First-principles data

We ran SevenNet-0 (machine-learned potential) on a neutral Si vacancy in Ti4SiC2S (P-6m2) (32-atom cell, from the pure elements) and found that its defect formation enthalpy ΔHf is 1.50 eV.
We ran HSE12s on the (110) surface of TaTcIrAl (F-43m) (13.1 Å film) and found that its work function Φ is 4.64 eV.
We ran DFT-HSE06 on the (010) surface of Pd3Te2 (Ibam) (21.9 Å film) and found that its density of electronic states g(E) within roughly 0.2 eV on either side of the Fermi level is 0.481 states/eV per atom.
We ran TM on Tl substituting for Cd in CdZn2Te3 (Cc, #9) (substituted fraction x = 1/6) (remark: doubtful: the moment doesn't fit the electron count, so bands are partly filled on this k-mesh) and found that its cell spin magnetic moment is 0.636 μB and its maximum local spin moment is 0.111 μB.
When HfZrCSb (P-3m1) is calculated with MACE-MPA-0 (machine-learned potential), the volume per atom is 17.6 A^3/atom.
We ran DFT-HSE06 on Ru substituting for Si (site 2 of 2) in SiSe2 (P21/c, #14) (substituted fraction x = 1/8) and found that its theoretical electronic gap between occupied and empty levels is 0.923 eV.
We ran BLYP on VIr3 (P63/mmc, #194) and found that its density of electronic states g(E) within roughly 0.2 eV on either side of the Fermi level is 0.425 states/eV per atom.
We ran DFT-PBEsol on a neutral vacancy on the N sublattice (next to 3 Al and 1 In) in ordered In0.5Al0.5N (P3m1, #156) (36 atoms per supercell) (remark: doubtful) and found that its cell spin magnetic moment is 0.389 μB and its maximum local spin moment is 0.011 μB.
We ran DFT-PBEsol on a neutral vacancy on the Ni sublattice in MnRh4NiGa2 (P4/mmm, #123) (32-atom supercell, elemental reference states) and found that its defect formation enthalpy ΔHf is 0.92 eV.
We ran HSEsol on Ta3Sn (Pm-3n, #223) and found that its volume per atom is 18.1 A^3/atom. Experimentally, it has a volume of 18.36 Å³/atom (diffraction).
When CdZn3Se3Te (R3m, #160) is calculated with DFT-PBEsol, the formation energy is -0.55 eV/atom.
When ScPtGa (P-62m) is calculated with DFT-PBEsol, the compression modulus is 137 GPa.
We ran DFT-r2SCAN on CsBH4(110) surface (F-43m, #216) (12.8 Å thick film) and found that its theoretical Eg^dir is 5.784 eV.
We ran PET-OMat-S (machine-learned potential) on HfPdNi (I4mm, #107) and found that its frequency of the lowest Γ-point optical mode (negative values denote imaginary frequencies) is 130.1 cm^-1.
We ran DFT-PBEsol on Hf2TiSi2 (C2/m, #12) and found that its volume per atom is 17.0 A^3/atom.
When the (010) surface of Rb2PdO2 (Cmc21) (22.3 Å film) is calculated with DFT-r2SCAN, the γ_surf is 0.64 J/m2.
We ran DFT-HSE06 on a neutral vacancy on the S sublattice in Cs3PS3 (R3m, #160) (28 atoms per supercell) and found that its mean outward relaxation of the nearest neighbours around the defect is -0.197 angstrom and its maximum host-atom displacement Δr_max is 0.288 angstrom.
We ran DFT-r2SCAN on Pb substituting for Sc in ScInGaN3 (P-3m1, #164) (substituted fraction x = 1/8) and found that its substitutional energy is 7.57 eV.
We ran DFT-r2SCAN on a neutral Rh vacancy (4-fold site) in Rh5NiS8 (I-4m2) (28-atom cell) and found that its mean outward relaxation of the nearest neighbours around the defect is -0.007 angstrom and its maximum host-atom displacement Δr_max is 0.063 angstrom.
We ran DFT-r2SCAN on Hf3Ir2RhAl3(10-10) surface (P-62m, #189) (12.4 Å thick film) and found that its avg. NN distance rNN is 2.611 angstrom, its height difference between the highest and lowest nuclei in the film is 10.73 angstrom and its minimum interatomic distance is 2.513 angstrom.
We ran PET-MAD-S 1.6 (machine-learned potential) on MgSc2In (C2/m) and found that its Voigt–Reuss–Hill shear modulus is 35.65 GPa, its Hill Young's modulus EH is 89.39 GPa, its VRH Poisson's ratio is 0.254, its polycrystalline longitudinal sound velocity is 5.060 km/s, its transverse sound velocity vt of the polycrystalline aggregate is 2.907 km/s and its Debye temperature from elastic constants is 340.3 K.
We ran vdW-DF-cx on Ti2WAl (P4/mmm) and found that its density of electronic states g(E) within roughly 0.4 eV on either side of the Fermi level is 0.674 states/eV per atom.
We ran DFT-HSE06 on Ta2PdAl3(10-10) surface (P63/mmc, #194) (4.5 Å thick film) and found that its work function Φ is 4.38 eV.
When orthorhombic LaS2(100) surface (12.1 Å thick film) is calculated with DFT-PBEsol, the theoretical energy band gap is 0.42 eV.
We ran rSCAN on rock-salt AlP (Fm-3m) (remark: doubtful) and found that its density of electronic states g(E) within roughly 0.4 eV on either side of the Fermi level is 0.302 states/eV per atom.
We ran optPBE-vdW on TiAg2Cu3Al4(010) surface (Cm, #8) (8.3 Å thick film) and found that its work function Φ is 4.40 eV.
When LaTl2BiSe4 (P2/m, #10) is calculated with DFT (LDA) (remark: doubtful: it includes the strain energy of another functional's geometry), the formation energy is -0.84 eV/atom.
We ran DFT-PBEsol on Bi substituting for Sb in Hf5CuSb3 (P63/mcm, #193) (substituted fraction x = 1/12) and found that its density of electronic states g(E) within roughly 0.4 eV on either side of the Fermi level is 0.548 states/eV per atom.
We ran rev-vdW-DF2 on Cl substituting for Te (site 1 of 4) in Mo4S3SeTe4 (P3m1) (1 in 12) and found that its substitutional energy is -0.53 eV.
We ran DFT-PBEsol on Ni2PtAg5 (Cmmm) and found that its volume per atom is 14.8 A^3/atom.
When Au substituting for Pd (6-fold site) in LuPdAl (P31m, #157) (substituted fraction x = 1/9) is calculated with DFT-PBEsol, the substitutional energy is 0.39 eV.
When Y substituting for Sr (12-fold site) in Sr2Ta2O7 (Cmcm, #63) (substituted fraction x = 1/8) is calculated with DFT-r2SCAN, the substitutional energy is 0.81 eV.